Calculated properties

orthorhombic SnGeO4 (space group Cmmm), neutral F interstitial defect, 24 atoms/cell by AM05 => net spin moment of the cell 1 μB, largest spin moment on one atom 0.666 μB
cubic LaScIr4 (space group F-43m), neutral Sc monovacancy, 24-atom cell, chemical potentials of the pure elements by PBEsol => defect formation energy 3.05 eV
tungsten phosphide, thin (100)-oriented layer, thickness t ≈ 9 Å by PBE => work function 4.94 eV
monoclinic MgCdCu2O4 (space group Pm) by PBEsol => mean distance from Cu to its 4 nearest neighbours 1.987 Å
rhombohedral Sc2YInO6 (space group R3) by LDA => energy of formation -3.48 eV per atom
hcp Rh (space group P63/mmc), (0001) surface, 11.0 Å film by revPBE => density of states within about 0.2 eV of the Fermi level 1.887 states/eV per atom
triclinic Ge2SnSiO8 (space group P1) by PBEsol => elastic Debye temperature 279.6 K
α-magnesium hydride (space group P4_2/mnm), (100) surface, t_film = 15.6 Å by SevenNet-l3i5 (machine-learned potential) => surface energy 0.51 J/m²
BiSbSe3, sheet by revPBE+D3(BJ) => ionization potential 5.65 eV
monoclinic MnFeS2O8 (space group C2/m) by PBEsol (remark: doubtful: it includes the strain energy of another functional's geometry) => energy of formation -1.35 eV per atom
InN (space group F-43m), C substituting for N, 1 in 16 by vdW-DF-C09 => calculated gap between filled and empty levels 0.000 eV
Al3GaO6 (space group R3), neutral Ga-on-Al antisite (site 2 of 3), 40-atom cell by PBEsol => mean outward shift of the defect site's first shell of neighbours 0.050 Å, largest shift of a host atom 0.063 Å
orthorhombic TiGeSi (space group Fdd2), (010) surface, t_film = 6.4 Å by WC (remark: doubtful: it includes the strain energy of another functional's geometry) => surface energy 1.89 J/m²
MgZnHf2O6 (space group R3) by PBE => bulk modulus 170 GPa
monoclinic LiAsSe2 (space group C2/m), (110) surface, t_film = 16.2 Å by HSE06@PBE => calculated band gap 0.49 eV [experiment: bulk LiAsSe2 (Cc): band gap 1.11 eV (powder)]
hexagonal TiNbFe4 (space group P6_3mc) by PET-OMat-S (machine-learned potential) => energy of formation -0.22 eV per atom
GaAlB4N6 (space group P3m1), neutral Al-on-Ga antisite, 48-atom cell, from the pure elements by PBE => defect formation energy -2.25 eV
orthorhombic FeCoB (space group Fmmm), (110) surface, t_film = 7.1 Å by PW91 => net moment 1.02 μB per atom
monoclinic NaAgCo2O4 (space group C2/m), (010) surface, t_film = 5.7 Å by PBEsol => electron affinity 3.56 eV
monoclinic NbMoS3Se (space group Cm), free-standing 2D crystal, 1-layer-thick film by PBE+D3(BJ) => cleavage energy 0.59 J/m²
hexagonal YGa2 (space group P6/mmm) by PBEsol => lattice constant a 4.191 Å, lattice constant c 4.011 Å [experiment: a = 4.217, c = 4.111 Å (AlB2 type)]
C14 Laves phase ZrRe2, neutral Zr monovacancy, 36 atoms/cell by PBE => density of states within about 0.4 eV of the Fermi level 0.876 states/eV per atom
pyrochlore La2Hf2O7 (space group Fd-3m), N substituting for O (next to 4 La), 1 in 28 by PBE => substitution energy 5.97 eV
tetragonal AuGaGeTe4 (space group I-4), neutral Te-on-Au antisite, 35-atom cell, chemical potentials of the pure elements by PBE => defect formation energy 1.73 eV
trigonal VNbN2 (space group P3m1), (11-20) surface, t_film = 6.2 Å by PBE => work function 4.15 eV
orthorhombic tridymite (silica) (space group C222_1), (110) surface, t_film = 4.4 Å by LDA => electron affinity 3.39 eV [experiment: SiO2 (phase not stated): electron affinity 0.9 eV]
Ga3Al2P4As (space group Cm), (010) surface, 7.8 Å film by PBE => electron affinity 4.11 eV
δ-hafnium nitride, (001) surface, t_film = 11.2 Å by BLYP => work function 1.73 eV [experiment: HfN (Fm-3m): work function 3.7 eV]
HfWO4 (space group Pc), F substituting for O (site 4 of 4), 1 in 16 by r²SCAN => lattice constant a 5.088 Å, lattice constant b 4.988 Å, lattice constant c 5.358 Å, mean distance from the doped site to its 3 nearest neighbours 2.235 Å, change in volume per atom 0.979 %
C54 titanium disilicide (space group Fddd), (001) surface, t_film = 10.7 Å by PET-OMat-S (machine-learned potential) => surface energy 1.71 J/m²
tetragonal Na2AgCuI4 (space group P-42m) by PBEsol => energy of formation -0.80 eV per atom
rhombohedral dicalcium nitride (space group R-3m) by WC => density of states within about 0.2 eV of the Fermi level 0.301 states/eV per atom, mean Fermi velocity 4.610 10⁵ m/s